DFT results

intermetallic Ni₂MnGa(100) slab in I4/mmm, 7.5-Å-thick slab by DFT (PBE) → net moment 1.1 μB per atom
barium zirconium ruthenium oxide Ba₂ZrRuO₆ in C2/m by DFT-LDA → net moment 0.1 μB per atom
TiFeS2 in P-3m1 by DFT (PBE) → net moment 0.6 μB per atom
lanthanum manganese silicide LaMnSi₂ in Cmcm, (001) surface plane, 8.1-Å-thick slab by r2SCAN meta-GGA → net moment 0.8 μB per atom
gold chromium oxide AuCrO₂ in R-3m, (11-20) surface plane, 7.6-Å-thick slab by vdW-DF-C09 → net moment 0.8 μB per atom
zirconium chromium nitride ZrCrN₂ in P-6m2 by HSE06 hybrid DFT → net moment 0.5 μB per atom
bcc elemental iron by SCAN → net moment 2.3 μB per atom [observed: saturation moment per atom = 2.2 μB (bcc)]
intermetallic CoCu₃ in Fm-3m by DFT (PBE) → net moment 0.4 μB per atom
intermetallic TaFe in Pm-3m by r2SCAN meta-GGA → net moment 0.5 μB per atom
MnZn3 in P63/mmc, (0001) surface, 4.3 Å film by vdW-DF → net moment 0.8 μB per atom
Fe2Ni3 in C2/m, (100) surface, 10.8 Å film by DFT (PBE) → net moment 1.5 μB per atom
cubic double perovskite strontium nickel tungstate by DFT (PBE) → net moment 0.2 μB per atom
CrPt3Se8, sheet by r2SCAN meta-GGA (remark: not the ground state) → net moment 0.2 μB per atom
ordered EuS₀.₅Te₀.₅ in P4/mmm by DFT-LDA → net moment 3.5 μB per atom
lanthanum manganese silicide LaMnSi in P4/nmm by revPBE → net moment 0.6 μB per atom [observed: saturation moment per atom = 0.08 μB (PbFCl type)]
Ag₂Cr₃S₆Te in P-62m by HSE06 hybrid DFT → net moment 0.3 μB per atom
intermetallic RuCoNiAl(110) slab in F-43m, 6.1-Å-thick slab by r2SCAN meta-GGA → net moment 0.8 μB per atom
FeSbO4 in I41md, (110) surface, 7.1 Å film by DFT (PBE) → net moment 0.4 μB per atom
intermetallic CoNi₆(100) slab in C2/m, 14.9-Å-thick slab by DFT (PBEsol) → net moment 0.8 μB per atom
CaMn₂PAs in P3m1 by DFT-LDA → net moment 0.7 μB per atom
VSnS4 in P2/m, sheet, 2 layers by r2SCAN meta-GGA → net moment 0.2 μB per atom
cesium vanadium bromide CsVBr₃ in P6₃/mmc by DFT (PBEsol) (remark: not the ground state) → net moment 0.6 μB per atom
titanium manganese boride TiMn₂B₆ in R-3m by r²SCAN+rVV10 → net moment 0.7 μB per atom
fluorite europous fluoride(111) slab, 6.6-Å-thick slab by DFT (PBEsol) → net moment 2.3 μB per atom